First-principles data

## ordered KZr0.5Ti0.5O3 (No. 8), +1.6% axial strain in the [100] direction
HSE06 results
calculated smallest direct gap: 4.061 eV
energy relative to the unstrained cell: 1.134 meV/atom
uniaxial stress, positive in tension: 1.704 GPa

## β-silicon nitride (No. 176), uniaxial [0001] strain of -2.4%, laterally clamped
GFN1-xTB (tight binding) results
calculated smallest direct gap: 5.094 eV
measured: unstrained Si3N4 (γ, spinel, Fd-3m): band gap = 5.05 eV (direct)

## CaN6 (No. 70)
vdW-DF-cx results
calculated smallest direct gap: 3.536 eV

## InGeTe3 (No. 148), -3% (0001) biaxial strain
HSE06+D3 results
calculated smallest direct gap: 0.955 eV
energy relative to the unstrained cell: 19.00 meV/atom
mean in-plane stress, positive in tension: -3.204 GPa

## Hg5ZnSe5Te (P3), on the lattice of Cd5ZnSe5Te
ωB97X results
calculated smallest direct gap: 4.209 eV

## tantalum pentoxide (No. 59), -0.5% axial strain in the [100] direction
WC results
calculated smallest direct gap: 2.689 eV
measured: unstrained Ta2O5 (Amm2): band gap = 4.0 eV (powder, diffuse reflectance)

## CdN3 (P21/c), at 12 GPa
HSE06+D3 results
calculated smallest direct gap: 1.054 eV

## PdSrSb2O6 (No. 146)
r2SCAN results
calculated smallest direct gap: 0.908 eV

## PtHf3Se8 (No. 164), -3% (0001) biaxial strain
HSE06+D3(BJ) results
calculated smallest direct gap: 1.859 eV

## HgCa2C3N6 (No. 12), lattice parameters set to Cd2HgC3N6 values
r2SCAN results
calculated smallest direct gap: 2.361 eV

## C18H10F3NO6S4 (No. 2), under an applied pressure of 1 GPa
HSE06+D3(BJ) results
remark: doubtful: the cell isn't fully relaxed
calculated smallest direct gap: 1.795 eV
hole mass (harmonic mean over directions): 5.901 m_e

## BaP2O4H4 (No. 68), +1% axial strain in the [001] direction
MS-B86bl results
calculated smallest direct gap: 5.844 eV

## Ge2H12B2N2 (No. 14), under an applied pressure of 1 GPa
HSE06 results
calculated smallest direct gap: 4.803 eV

## Pb4ZnSeTe4 (R3m)
r2SCAN results
calculated smallest direct gap: 1.355 eV

## 36H-silicon carbide (No. 156), -0.75% (0001) biaxial strain
DD-PBE0 results
calculated smallest direct gap: 3.895 eV
measured: unstrained SiC (3C, F-43m): smallest direct gap = 6.0 eV (298 K)

## SrCuSBr (P4/nmm)
HSE06 results
calculated smallest direct gap: 2.042 eV

## Sn2BiSbS5 (Cmc21), on the lattice of Sn2BiSbSe5
HSE06 results
calculated smallest direct gap: 1.139 eV

## In2ScKBr6 (No. 146), under an applied pressure of 3 GPa
HSE06 results
calculated smallest direct gap: 3.314 eV

## C10H6Cl2N2S2 (P-1), at 1 GPa
DD-r2SCANH results
calculated smallest direct gap: 4.295 eV

## TiMgLi2S4 (No. 82)
PBEsol results
calculated smallest direct gap: 2.568 eV

## Al2SSe2 (No. 9), -1% axial strain in the [001] direction
DD-RSH-CAM results
calculated smallest direct gap: 4.200 eV

## ordered ZnSe0.2Te0.8 (No. 8), uniaxial [001] strain of +3%, laterally clamped
GW (G0W0@r2SCAN) results
calculated smallest direct gap: 2.116 eV

## Cu2Sb2O2SSe (No. 99)
HSE06+D3(BJ) results
calculated smallest direct gap: 1.401 eV

## rock salt lead telluride
HISS results
calculated smallest direct gap: 1.271 eV
measured: smallest direct gap = 0.32 eV (rocksalt, 300 K)

## InPd2Zr2P (No. 122), +2.25% (100) biaxial strain
WC results
calculated smallest direct gap: 0.395 eV

## boron antimonide (No. 136)
r2SCAN+rVV10 results
calculated smallest direct gap: 0.879 eV

## Cu2ZnSnS4 (P-42m)
TASK results
calculated smallest direct gap: 0.633 eV

## K2TeBr4I2 (No. 12), -3% (010) biaxial strain
HSEsol results
calculated smallest direct gap: 2.669 eV

## M'-type yttrium tantalate, under +2.4% shear between [100] and [010]
HSE06 results
calculated smallest direct gap: 6.130 eV
energy relative to the unstrained cell: 1.627 meV/atom
shear stress: 1.768 GPa
measured: unstrained YTaO4 (C2/c): optical gap = 5.0 eV (single crystal, absorption edge from Tauc plots of polarized transmittance)

## C8H6Se2 (No. 14), under an applied pressure of 6 GPa
r2SCAN+D3(BJ) results
calculated smallest direct gap: 2.372 eV

## AlB3As4 (No. 160)
LDA results
calculated smallest direct gap: 1.059 eV

## B2F3I3 (No. 174), under an applied pressure of 1 GPa
TASK results
calculated smallest direct gap: 3.522 eV